Simulation summary

compound & symmetry & case & functional & remark & result & measured \\
\hline
tetragonal Nb$_5$ScC$_6$ & P4/mmm & - & r²SCAN & - & shear modulus 207 GPa; Young's modulus 500 GPa & - \\
layered perovskite Ti$_2$Ca$_3$O$_7$ & - & - & HSEsol & without LO-TO splitting & highest zone-center phonon frequency 841 cm-1 & - \\
tetragonal ScGeTe & P4/nmm & - & r²SCAN & - & bulk modulus 66 GPa & - \\
ZnTiMoO6 & R3 & - & r2SCANh & - & static dielectric constant 23.4 & - \\
CdCl2-type NiO$_2$ & - & - & r2SCAN+U & - & volume 10.3 Å³/atom & - \\
tetragonal Ni$_2$TiSc & P4/mmm & - & r²SCAN & - & density 5.99 g/cm³; energy above competing phases 26 meV/atom; cohesive energy 4.92 eV/atom; states at Fermi level 0.91 per eV per atom & - \\
BaAl2Ge2 & I4/mmm & (001) surface & r²SCAN & - & surface energy 0.53 J/m2 & - \\
tetragonal Al$_3$LiP$_2$S$_2$ & P-4m2 & - & r²SCAN & - & density 2.21 g/cm³; energy above competing phases 22 meV/atom; cohesive energy 4.22 eV/atom & - \\
KSi3As3 & Pmn21 & - & DD-r2SCANH with spin-orbit coupling & - & excess of the least direct gap over the band gap by DD-r2SCANH 0.04 eV & - \\
rhombohedral Y$_{14}$N$_9$S$_5$ & R-3m & - & r²SCAN & - & density 5.40 g/cm³; energy above competing phases 8 meV/atom; cohesive energy 6.19 eV/atom; states at Fermi level 0.21 per eV per atom & - \\
cubic InPtZrLi & F-43m & carriers: holes & full matrix elements in PBEsol, on HSE06's bands & - & hole mobility from full matrix elements 41 cm²/(V s) & - \\
Heusler SnHfCo$_2$ & - & double counting: fixed, bands: r2scan, kelvin: 600 & r2SCAN+DMFT at 600 K with a fixed double counting, paramagnetic, with an assumed rate for phonons & - & resistivity at 600 K by DMFT 143 μΩ cm & - \\
MgBe2Te3 & Cc & - & HSE & - & calculated band gap 2.76 eV & - \\
tetragonal MoAl$_5$GaBa$_4$O$_{16}$ & I-4m2 & (213) facet & GGA-PBEsol & perhaps lowered by a distortion & surface energy 1.10 J/m2 & - \\
rhombohedral HfSr$_2$Si$_2$O$_8$ & R-3m & - & HSE & - & calculated band gap 4.84 eV & - \\
tetragonal ZnMgGe$_2$As$_4$ & I-4 & - & HSE & - & calculated least direct gap 1.22 eV & - \\
monoclinic BeLa$_2$O$_4$ & P2$_1$/c & (001) facet & r²SCAN & - & surface energy 1.02 J/m2 & - \\
orthorhombic NbTaTe$_6$ & Amm2 & - & r2SCAN+rVV10 & - & density 8.04 g/cm³; energy above competing phases 20 meV/atom; cohesive energy 4.15 eV/atom; states at Fermi level 0.42 per eV per atom & - \\
hexagonal YRbTe$_2$ & P6$_3$/mmc & - & HSE06 with spin-orbit coupling where it matters, at 300 K & - & density-of-states mass of the electrons in HSE06 1.32 mₑ & - \\
HgGa2GeAs4 & I-42m & - & HSE & - & formation energy -0.23 eV/atom & - \\
rhombohedral GaGeSe & R-3m & - & r2SCAN+D4 & - & net magnetic moment 0.00 μB/atom & - \\
tetragonal ZnLa$_2$BaO$_5$ & I4/mcm & - & r²SCAN & - & volume 15.3 Å³/atom & volume 15.38 Å³/atom (diffraction) \\
cubic TaAg$_3$Se$_4$ & P-43m & - & r2SCAN+rVV10 & - & formation energy -0.43 eV/atom & - \\
Ag2AlBSe4 & I-4 & - & r²SCAN & - & static dielectric constant 9.4 & - \\
triclinic Bi$_3$Sr$_4$SbO$_{12}$ & P-1 & - & r²SCAN & - & formation energy -2.11 eV/atom & - \\
rhombohedral HfMgN$_2$ & R-3m & - & r²SCAN & - & calculated band gap 1.58 eV & - \\
C49 HfSi$_2$ & - & - & r²SCAN & - & shear modulus 102 GPa; Young's modulus 245 GPa & - \\
WMo7O24 & P1 & - & r2SCAN+U & - & volume 13.3 Å³/atom & - \\
cubic Re$_6$Sr$_4$O$_{19}$ & I23 & - & r²SCAN & - & density 7.50 g/cm³; energy above competing phases 11 meV/atom; cohesive energy 5.89 eV/atom; states at Fermi level 0.36 per eV per atom & - \\
rhombohedral Zr$_3$O$_2$ & R-3c & - & r²SCAN & - & phonon-limited resistivity at 300 K along the best direction 56.12 μΩ cm & - \\
tetragonal ZnMg$_4$O$_5$ & I4/m & - & r²SCAN & - & formation energy -2.69 eV/atom & - \\
CuPt-ordered GaInSb$_2$ & - & - & HSE & without spin-orbit coupling & calculated band gap 0.16 eV & Ga0.5In0.5Sb (alloy, F-43m): band gap 0.43 eV \\